crystal & symmetry & experiment & theory & remark & result \\
\hline
orthorhombic TlTiO(PO4) & Pna2_1, no. 33 & a = 12.906, b = 6.468, c = 10.519 Å (293 K, diffraction, on the paper's own axes) & B3LYP & - & cell length a 13.109 Å; cell parameter along the b axis 6.570 Å; lattice constant c 10.654 Å \\
orthorhombic HfAu3 & Pmmn, no. 59 & - & vdW-DF2 & - & cell length a 4.997 Å; cell parameter along the b axis 6.388 Å; lattice constant c 5.096 Å \\
Ti2GaN & P63/mmc & a = 3.004 Å (hexagonal) & AM05 & - & cell length a 2.973 Å; lattice constant c 13.199 Å \\
orthorhombic SmAlO3 & - & a = 5.29, b = 7.474, c = 5.291 Å (diffraction, on the paper's own axes) & LAK & - & cell length a 5.322 Å; cell parameter along the b axis 7.523 Å; lattice constant c 5.319 Å \\
alpha-alane (AlH3) & - & a = 4.449, c = 11.804 Å (powder) & r²SCANh & - & cell length a 4.433 Å; lattice constant c 11.739 Å \\
orthorhombic Ba5(BO3)3F & Pnma, no. 62 & a = 7.608, b = 14.83, c = 10.287 Å (293 K, diffraction, on the paper's own axes) & HSEsol & - & cell length a 7.577 Å; cell parameter along the b axis 14.675 Å; lattice constant c 10.197 Å \\
CeAl2 & Fd-3m & a = 8.04 Å (C15 (Cu2Mg type)) & r²SCANh & - & cell length a 8.056 Å \\
orthorhombic CsGdHgSe3 & Cmcm, no. 63 & a = 4.276, b = 15.877, c = 11.114 Å (153 K, diffraction, on the paper's own axes) & r²SCAN & - & cell length a 4.307 Å; cell parameter along the b axis 16.107 Å; lattice constant c 11.180 Å \\
zinc blende CuI & - & a = 6.051 Å (marshite, sphalerite type, 299 K, X-ray diffraction) & optB86b-vdW & - & cell length a 6.023 Å \\
hexagonal In2BP3O12 & P6_3/m, no. 176 & a = 8.17, c = 7.737 Å (293 K, diffraction) & optB88-vdW & - & cell length a 8.208 Å; lattice constant c 7.828 Å \\
monoclinic ZnB12O14(OH)10 & P2_1/c, no. 14 & - & vdW-DF3-opt2 & - & cell length a 11.473 Å; cell parameter along the b axis 8.562 Å; lattice constant c 8.668 Å; lattice parameter β 102.54 degrees \\
orthorhombic Ca2Ge & - & a = 7.734, b = 4.834, c = 9.069 Å (diffraction, on the paper's own axes) & r²SCAN+D4 & - & cell length a 7.624 Å; cell parameter along the b axis 4.822 Å; lattice constant c 8.995 Å \\
Sr2AlNbO6 & Fm-3m & a = 7.779 Å (295 K, X-ray powder diffraction) & r²SCAN & - & cell length a 7.788 Å \\
CdGeP2 chalcopyrite & - & a = 5.74 Å & GGA-PBE & - & cell length a 5.802 Å; lattice constant c 10.975 Å \\
tetragonal Cu4O3 & I4_1/amd, no. 141 & a = 5.84, c = 9.93 Å (paramelaconite, tetragonal) & vdW-DF-cx & - & cell length a 5.815 Å; lattice constant c 9.845 Å \\
rhombohedral Zn2In2S5 & R3m, no. 160 & a = 3.85, c = 46.27 Å (IIIa, 300 K) & HSE06+D3 & - & cell length a 3.848 Å; lattice constant c 44.845 Å \\
MnGeP2 chalcopyrite & - & - & HSE06+D3 & D3 may have made this false & cell length a 5.570 Å; lattice constant c 10.436 Å \\
orthorhombic IrS2 & Pnma, no. 62 & a = 19.791, b = 3.567, c = 5.624 Å (diffraction, on the paper's own axes) & optB86b-vdW & - & cell length a 19.926 Å; cell parameter along the b axis 3.591 Å; lattice constant c 5.654 Å \\
RbAuI3 & C2/m & a = 13.447, b = 7.873, c = 8.767 Å (single crystal, 200 K, single-crystal X-ray diffraction, on the paper's own axes) & r²SCAN0 & - & cell length a 13.254 Å; cell parameter along the b axis 7.899 Å; lattice constant c 9.175 Å; lattice parameter β 116.90 degrees \\
HoRh2 & Fd-3m & a = 7.426 Å (C15 Cu2Mg type) & r²SCAN & - & cell length a 7.464 Å \\
cubic CdF2 & - & a = 5.4 Å (fluorite, 298 K) & revTPSS & - & cell length a 5.419 Å \\
InSb2Se4Br & C2/m & a = 20.772, b = 4.002, c = 11.939 Å (293 K, X-ray diffraction, on the paper's own axes) & HSE & - & cell length a 21.270 Å; cell parameter along the b axis 4.005 Å; lattice constant c 12.303 Å; lattice parameter β 119.61 degrees \\
YBCO (Ba2YCu3O7) & - & a = 3.814, b = 3.881, c = 11.639 Å (diffraction, on the paper's own axes) & PBE+D3 & - & cell length a 3.804 Å; cell parameter along the b axis 3.896 Å; lattice constant c 11.616 Å \\
1T-TiSe2 & P-3m1 & a = 3.541, c = 5.986 Å (CdI2 type) & HSE06+D3 & - & cell length a 3.469 Å; lattice constant c 5.815 Å \\